DFT results

## Ga2 O1 Ti6 (Fm$\bar{3}$m)
r²SCAN results
density: 5.55 g/cm^3
decomposition energy ΔE$_d$ (compound minus competing phases): 27 meV/atom
E$_{coh}$ per atom: 5.02 eV per atom

## Ba3Co10O17 (R-3m)
r2SCAN+rVV10 results
cell volume per atom: 11 Å3/atom
observed: volume 11.20 Å³/atom (296 K, diffraction)

## Co1 Mn1 P1 (Pnma)
r²SCAN results
cell volume per atom: 11 Å3/atom
observed: volume 11.64 Å³/atom (diffraction)

## lithium metaniobate (Pnma)
r²SCAN results
cell volume per atom: 10 Å3/atom
observed: LiNbO3 (R3c): volume 10.62 Å³/atom (293 K, diffraction)